DFT results

InNbS4 in P-6m2, +0.8% biaxial strain in the (0001) plane by LDA -> density of states within about 0.2 eV of the Fermi energy 1.034 states/eV per atom
gallium(III) antimonide-I, +3% biaxial strain in (001), no Poisson relaxation by PBEsol (remark: without LO-TO splitting) -> top zone-centre optical mode 205 cm⁻¹; vs observed: GaSb (F-43m): highest zone-centre phonon 226 cm⁻¹ (by Raman scattering, on a bulk sample)
Na2HCl in R-3m, -1% (10-10) biaxial strain by PBE -> calculated E_gap 3.93 eV
Hf2ZrNbO8 in Amm2, +1.5% [100] uniaxial strain by PBE (remark: doubtful) -> density of states within about 0.4 eV of the Fermi energy 0.304 states/eV per atom
PdVGeSi in Pm, in the unit cell of PdNiGeSi by PBEsol -> density of states within about 0.2 eV of the Fermi energy 0.602 states/eV per atom
InGaPSb in P3m1, -1.2% (0001) biaxial strain by LDA -> mean atomic volume 25.8 A^3/atom
HfZr3C4 in C2/m, +3% biaxial strain in the (010) plane by PBE -> mean atomic volume 13.5 A^3/atom
NiPd3Ge4 in Pm, +2.4% biaxial strain in (001), no Poisson relaxation by PBE -> density of states within about 0.2 eV of the Fermi energy 0.293 states/eV per atom, strain-induced change in total energy 14.81 meV atom⁻¹, average in-plane normal stress (+ tensile, − compressive) 5.688 GPa
hafnium zirconate in Pc, at 12 gigapascals by PBE -> calculated E_gap 4.35 eV
In2ScAlN4 in Cm by LAK -> effective mass of electrons 0.22 m₀
gallium monosulfide in P63mc by r2SCAN+D3(BJ)-ATM (remark: without LO-TO splitting) -> top zone-centre optical mode 366 cm⁻¹; vs observed: GaS (layered hexagonal, P63/mmc): highest zone-centre phonon 359 cm⁻¹ (Raman spectroscopy)
In5GaBi6 in P-4m2, +0.75% biaxial strain in the (100) plane by PBEsol -> mean atomic volume 28.7 A^3/atom
monostrontium ruthenate in Imma by PBEsol -> density of states within about 0.2 eV of the Fermi energy 0.496 states/eV per atom, degree of spin polarisation around E_F -21.65 %, max. atomic spin moment m_s 0.942 Bohr magnetons; vs observed: SrRuO3 (perovskite, Pnma): ordered moment 1.4 μB (for Ru, neutron diffraction)
CuSnO2 in P4mm by LDA+U -> density of states within about 0.2 eV of the Fermi energy 0.432 states/eV per atom, Fermi velocity averaged over the Fermi surface 3.388 10⁵ m/s
Hg3ZnTe4 in P-4m2 by AM05 -> mean atomic volume 34.2 A^3/atom
CdNiSe2 in R3m, -0.8% (0001) biaxial strain by PBE -> cell length a 4.046 Å, c 20.18 Å, volumetric mass density 5.728 g/cc, ⟨d_NN⟩ 2.431 Å, shortest Ni–X distance (X in the first shell) 2.351 Å, largest Ni–ligand distance in the first coordination shell 2.391 Å